Simulation summary

[hybrid DFT (HSE06)] Mo2ScSi2 [P4/mbm, #127]: volume per atom = 15.1 Å3/atom
[r2SCAN+D3(BJ)-ATM] Nb3Cu2 [I4/mmm]: volume per atom = 15.5 Å3/atom
[DFT (r2SCAN)] tetragonal NbYO4: volume per atom = 12.4 Å3/atom [experimental value: NbYO4 (C2/c): volume 12.36 Å³/atom (diffraction)]
[MS0] Zr2SiN [R-3m, #166]: volume per atom = 15.6 Å3/atom